Simulation summary

When Vac(Na) (q = 0) in ureyite (NaCrSi2O6) (40-atom cell) is calculated with DD-r²SCANH, the calculated max. energy gap near E_F is 4.602 eV, the M_tot per cell is 11 μ_B and the largest atomic spin magnetic moment is 2.596 μ_B.

When N substituting for O (site 3 of 3) in MgY2HfO6 (space group P21/c) (1 in 24) is calculated with r²SCAN+D3(BJ)-ATM, the calculated max. energy gap near E_F is 3.167 eV and the calculated occupied-unoccupied gap is 1.530 eV.

When Cd4Se3Te (space group Pc, No. 7) is calculated with DFT-LDA, the calculated max. energy gap near E_F is 0.249 eV and the calculated occupied-unoccupied gap is 0.249 eV.

When Ge15Si (space group Fmm2, No. 42) is calculated with HSE06 hybrid DFT, the calculated max. energy gap near E_F is 0.807 eV and the calculated occupied-unoccupied gap is 0.807 eV.

We ran HSE06 hybrid DFT on Fr2KAlCl6 (space group Fm-3m, No. 225) and found that its calculated max. energy gap near E_F is 5.985 eV and its calculated occupied-unoccupied gap is 5.985 eV.

When Fe(S) (q = 0) in eldfellite (NaFeS2O8) (36-atom cell) is calculated with HSE06 hybrid DFT (remark: not the ground state), the calculated max. energy gap near E_F is 2.921 eV, the calculated occupied-unoccupied gap is 2.921 eV, the M_tot per cell is 17 μ_B and the largest atomic spin magnetic moment is 4.197 μ_B.

When Rb(Cs) in Cs2AuH5 (space group I4mm, No. 107) (1 in 8) is calculated with DFT-LDA, the calculated max. energy gap near E_F is 1.391 eV and the calculated occupied-unoccupied gap is 1.292 eV.

We ran HSEsol on Vac(As) (q = 0) (4-fold site) in KMg2Cd2As3 (space group R-3m, No. 166) (32-atom cell) and found that its calculated max. energy gap near E_F is 0.321 eV and its calculated occupied-unoccupied gap is 0.000 eV.

We ran HSE06 hybrid DFT on Al(Zn) (site 2 of 2) in CdZn2S3 (space group P63mc, No. 186) (1 in 16) and found that its calculated max. energy gap near E_F is 2.421 eV and its calculated occupied-unoccupied gap is 0.000 eV.

When Te(S) (next to 3 Cd and 1 Zn) in Cd3Zn2S2Se3 (space group R3m, No. 160) (25% Te) is calculated with B1WC, the calculated max. energy gap near E_F is 0.503 eV and the calculated occupied-unoccupied gap is 0.503 eV.

We ran r²SCAN+D3(BJ) on RbNbOBr4 (space group C2, No. 5) and found that its calculated max. energy gap near E_F is 2.194 eV and its calculated occupied-unoccupied gap is 2.194 eV.

When Hg3Zn5SSe7 (space group Pm) is calculated with HSE06 hybrid DFT, the calculated max. energy gap near E_F is 1.211 eV and the calculated occupied-unoccupied gap is 1.211 eV.

We ran HSE06 hybrid DFT on Ni substituting for Si (site 1 of 2) in B3Si (space group Imma) (1 in 8) and found that its calculated max. energy gap near E_F is 0.986 eV, its calculated occupied-unoccupied gap is 0.986 eV, its M_tot per cell is 2 μ_B and its largest atomic spin magnetic moment is 1.067 μ_B. Experiment gives undoped B3Si (Imma) a band gap of 2.0 eV (diffuse reflectance).

We ran HSE06 hybrid DFT on P(Te) (site 2 of 2) in Ba4SeTe3 (space group Pmmm, No. 47) (1 in 12) (remark: doubtful) and found that its calculated max. energy gap near E_F is 1.158 eV.

When N(C) (q = 0) in a sheet of CoC4N2H4Cl2 (26-atom cell) is calculated with r2SCAN meta-GGA (remark: doubtful), the calculated max. energy gap near E_F is 0.962 eV and the calculated occupied-unoccupied gap is 0.962 eV.

We ran MS2 on Ir(Te) (3-fold site) in Ga2Te5 (space group I4/m, No. 87) (1 in 20) and found that its calculated max. energy gap near E_F is 0.627 eV and its calculated occupied-unoccupied gap is 0.000 eV. Measurements on Ga2Te5 (I4/m) find a smallest direct gap of 1.36 eV (film, optical absorption corrected for scattering).